Computed values

Formula & Space group & System & Method & Remark & Result & experiment \\
\hline
rhombohedral Hf$_4$Zr$_2$TiN$_7$ & #160 & - & PBEsol+U & - & density of electronic states g(E) within roughly 0.4 eV on either side of the Fermi level 0.336 states/eV per atom & - \\
scheelite-type EuMoO$_4$ & - & (001) slab, 8.6 Å thick film & r²SCAN & - & net spin moment 1.17 μB/atom & - \\
orthorhombic Y$_2$Pt$_5$Cu$_5$ & #47 & neutral vacant Pt site (next to 4 Cu, 5 Pt and 3 Y), simulation box of 24 atoms & r2SCAN+SOC & - & density of electronic states g(E) within roughly 0.4 eV on either side of the Fermi level 0.383 states/eV per atom & - \\
Cu3VSe2Te2 & Cmm2 & neutral Cu vacancy (site 1 of 2), 32-atom cell, from the pure elements & PET-OMat-S (machine-learned potential) & - & formation energy 0.68 eV & - \\
rhombohedral ordered Cd$_{0.5}$Hg$_{0.5}$S & #166 & - & r2SCAN+D3(BJ) & - & theoretical band gap E$_g$ 1.11 eV & - \\
Zr4NbC4 & I4/m & (001) surface, 9.3 Å film & HSE & - & theoretical band gap E$_g$ 0.00 eV & - \\
SrInN & - & (100) film, about 10 Å thick (on the ordered crystal's own axes), with Ag for the outermost In & HSE & doubtful: the run may have ended in a false, metastable or unconverged electronic or spin state & workfunction 3.18 eV & - \\
monoclinic La$_4$CuPdSn$_8$ & #8 & - & MACE-MPA-0 (machine-learned potential) & - & Hill shear modulus 32.83 GPa; E$_{Hill}$ 83.88 GPa; highest zone-center phonon frequency of the computed cell 218.4 cm^-1; La$_2$CuSn$_4$–La$_2$PdSn$_4$ mixing energy (Amm2 endmembers as reference) -0.359 meV atom⁻¹; Poisson's ratio (Hill) 0.277; longitudinal sound velocity v$_l$ (polycrystalline) 3.822 km/s & - \\
Hf2Ti4In2C & I4/mmm & - & PET-OMAD-S (machine-learned potential) & doubtful: it relaxed to a cell whose proportions differ from the given one's by over 8% & Hill shear modulus 51.65 GPa; E$_{Hill}$ 135.4 GPa; c$_{11}$ 209.2 GPa; c$_{12}$ 56.14 GPa; c$_{13}$ 94.46 GPa; c$_{33}$ 167.3 GPa & - \\
rhombohedral CsO$_3$Cl & #160 & - & r²SCAN & - & lattice constant a 6.415 Å; unit cell dimension c 8.173 Å; density 3.700 g/cc; ⟨d$_{NN}$⟩ 1.837 Å; closest atom–atom distance 1.493 Å & a = 6.424, c = 8.254 Å (298 K, X-ray diffraction), density = 3.57 g/cm³ (hexagonal, 298 K) \\
triclinic PdPtSn$_2$S$_8$ & #2 & - & SevenNet-l3i5+D3(BJ) (machine-learned potential) & - & K$_0$ 47 GPa & - \\
TaS2 & R-3m & W substituting for Ta, 1 in 8 & r2SCAN+D3(BJ) & - & density of electronic states g(E) within roughly 0.4 eV on either side of the Fermi level 0.453 states/eV per atom & - \\
monoclinic Ba$_2$HgPSb & #11 & (010) slab, 11.7 Å thick film & HISS+SOC & - & electron affinity χ 2.90 eV & - \\
trigonal Mn$_2$SnF$_6$ & #162 & (11-20) slab, 11.1 Å thick film & HSE03 & - & net spin moment 1.11 μB/atom & - \\
Mg3La3PdAu2 & P-62m & - & GGA-PBEsol & - & atomic volume 24.1 Å^3/atom & - \\
monoclinic ordered CdSe$_{0.25}$Te$_{0.75}$ & #6 & - & r2SCAN+D3(BJ) & - & theoretical widest gap in the density of states around E$_F$ 0.883 eV; theoretical energy of the lowest unoccupied state relative to the highest occupied state 0.883 eV & - \\
InGa4AsSb4 & Imm2 & - & GGA-PBEsol & - & K$_0$ 52 GPa & - \\
tetragonal Al$_3$AsSb$_2$ & #119 & (100) slab, 6.4 Å thick film & HISS & - & theoretical E$_g$^dir 1.088 eV & - \\
orthorhombic YCuMnTe$_3$ & #63 & - & MVS & - & density of electronic states g(E) within roughly 0.4 eV on either side of the Fermi level 0.062 states/eV per atom; spin polarization around the Fermi energy 27.68 %; largest atomic spin magnetic moment 4.334 μB & - \\
cubic Ca$_6$TiO$_8$ & #225 & neutral vacant O site (5-fold site), simulation box of 30 atoms & GGA-PBEsol & - & maximum host-atom displacement 0.100 Å & - \\
rhombohedral Mg$_2$Sc$_2$Ag$_3$ & #166 & - & r2SCAN+SOC & - & atomic volume 20.5 Å^3/atom & - \\
trigonal LaRh$_2$O$_6$ & #162 & - & SOGGA & - & net spin moment 0.28 μB/atom & - \\
monoclinic Ca$_4$Zn$_4$As$_3$PH$_4$ & #8 & - & r²SCAN & doubtful & CBM effective mass 0.41 m_0 & - \\
BaY2O4 & Cmcm & neutral H interstitial, 28-atom cell & HSE & - & theoretical widest gap in the density of states around E$_F$ 4.029 eV; theoretical energy of the lowest unoccupied state relative to the highest occupied state 0.000 eV & - \\